A15 Cr3Rh (space group Pm-3n), Ni substituting for Cr, 1 in 24 / MACE-MPA-0 (machine-learned potential) / ΔE_sub -0.24 eV
titanium selenide TiSe₂ (space group Fd3̄m, cubic), (001) surface plane, 7.5 Å film / optB88-vdW / theoretical bandgap 0.00 eV [measured: bulk TiSe2 (1T, normal state (1x1x1), P-3m1): band gap = 0.07 eV (300 K, earlier equilibrium experiments)]
V7Pd (space group I4/mmm), Pt substituting for Pd, 1 in 4 / r²SCAN+rVV10 / near-Fermi-level density of states (DOS, window half-width ≈ 0.4 eV) 0.951 states/eV per atom
ordered MoGe₀.₇₅Si₁.₂₅ (space group P4mm, tetragonal), neutral molybdenum-on-germanium antisite (site 3 of 3), 48-atom cell / HSEsol / near-Fermi-level density of states (DOS, window half-width ≈ 0.4 eV) 0.175 states/eV per atom
ordered Sn₀.₅Ge₀.₅Se₀.₅Te₀.₅ (space group Pm, monoclinic), neutral tin-on-tellurium antisite, 32-atom cell / r2SCAN / theoretical electronic gap between occupied and empty levels 0.000 eV
C15 PuPt₂, cobalt on the platinum site, 1 in 16 / BEEF-vdW (remark: doubtful: it includes the strain energy of another functional's geometry) / ΔE_sub 0.93 eV
HgB4O7 (space group Pmn21), Al substituting for Hg, 1 in 4 / r²SCAN+D4 / ΔE_sub -3.31 eV
ordered Sn₀.₅Ge₀.₅Se₀.₇₅Te₀.₂₅ (space group Pm, monoclinic), bismuth on the selenium site (site 4 of 6), 1 in 12 / r²SCAN+rVV10 / a-axis lattice constant 9.386 angstrom / unit cell dimension b 4.027 angstrom / cell parameter along the c axis 11.37 angstrom / average of the 3 shortest interatomic distances from the doping site 2.889 angstrom / lattice volume change on a per-atom basis 0.579 %
Co-Pt-Ni-Cu compound Co₂PtNiCu₄ (space group P3m1, trigonal), (112̄0) surface plane, 5.1 Å film / HSE06 / theoretical bandgap 0.00 eV
Ge₇C₅ (space group Cm, monoclinic), manganese on the germanium site (site 5 of 7), 1 in 21 / r²SCAN+rVV10 (remark: doubtful: it includes the strain energy of another functional's geometry) / ΔE_sub 0.19 eV
indium aluminum telluride InAlTe₃ (space group R3m, rhombohedral), germanium on the aluminum site, 1 in 7 / HSE06 / near-Fermi-level density of states (DOS, window half-width ≈ 0.4 eV) 0.239 states/eV per atom
La-Sc-Zn compound La₃ScZn₄ (space group P4/mmm, tetragonal), neutral vacant zinc site (5-fold site), 32-atom cell / r²SCAN+D3(BJ)-ATM / near-Fermi-level density of states (DOS, window half-width ≈ 0.4 eV) 0.890 states/eV per atom
palladium nickel sulfide PdNi₂S₄ (space group I4₁/amd, tetragonal), zinc on the nickel site, 1 in 8 / HSE06 / near-Fermi-level density of states (DOS, window half-width ≈ 0.4 eV) 0.284 states/eV per atom
IrAl2 (space group P-62m), (10-10) surface, 12.3 Å film / PBEsol / near-Fermi-level density of states (DOS, window half-width ≈ 0.2 eV) 0.365 states/eV per atom
Ca-Pt-Au compound Ca₃Pt₂Au (space group Cmmm, orthorhombic), (100) surface plane, 9.8 Å film / optPBE-vdW (remark: doubtful: it includes the strain energy of another functional's geometry) / γ_surf 0.77 J/m2
lead tin selenide Pb₄SnSe₅ (space group R3̄m, rhombohedral), sulfur on the selenium site (site 2 of 3), 5% S / HISS+SOC / theoretical electronic gap between occupied and empty levels 0.074 eV
RuCl2Br (space group Cc), neutral Cl vacancy (site 1 of 2), 32-atom cell / vdW-DF-cx / near-Fermi-level density of states (DOS, window half-width ≈ 0.4 eV) 0.722 states/eV per atom
ordered In₀.₆Ga₀.₄Te (space group C2/m, monoclinic), (100) surface plane, 10.9 Å film / HSE06 / WF 4.40 eV
Sr-In compound Sr₅In₃ (space group Fmmm, orthorhombic) / r2SCAN / a-axis lattice constant 12.44 angstrom / unit cell dimension b 12.45 angstrom / cell parameter along the c axis 16.43 angstrom
ZrBr₂I₂ (space group P1̄, triclinic), vanadium on the zirconium site, 1 in 6 / r²SCAN+rVV10 / theoretical widest band gap in the vicinity of the Fermi level 0.817 eV / theoretical electronic gap between occupied and empty levels 0.642 eV
Pb₇S₄Se₃ (space group C2/m, monoclinic), arsenic on the selenium site (site 2 of 2), 1 in 9 / r2SCAN / a-axis lattice constant 7.390 angstrom / unit cell dimension b 4.272 angstrom / cell parameter along the c axis 24.64 angstrom / average of the 6 shortest interatomic distances from the doping site 2.965 angstrom / lattice volume change on a per-atom basis -0.629 %
ordered Ta₀.₂₅Nb₀.₇₅As₀.₁₂₅P₀.₈₇₅ (space group Pm, monoclinic), neutral vacant phosphorus site (site 2 of 7), 32-atom cell, from the pure elements / PBEsol / E_form 4.43 eV
niobium tungsten carbide Nb₄W₂C₅ (space group C2, monoclinic), phosphorus on the carbon site (site 4 of 5), 1 in 15 / r2SCAN / near-Fermi-level density of states (DOS, window half-width ≈ 0.4 eV) 0.419 states/eV per atom
Fe-Co compound Fe₃Co₅ (space group R3̄m, rhombohedral), neutral interstitial boron, 32-atom cell / r²SCAN+rVV10 / near-Fermi-level density of states (DOS, window half-width ≈ 0.4 eV) 0.611 states/eV per atom / near-EF spin polarization -55.52 % / total magnetization of the cell 70.11 Bohr magnetons / max. atomic spin moment ms 3.051 Bohr magnetons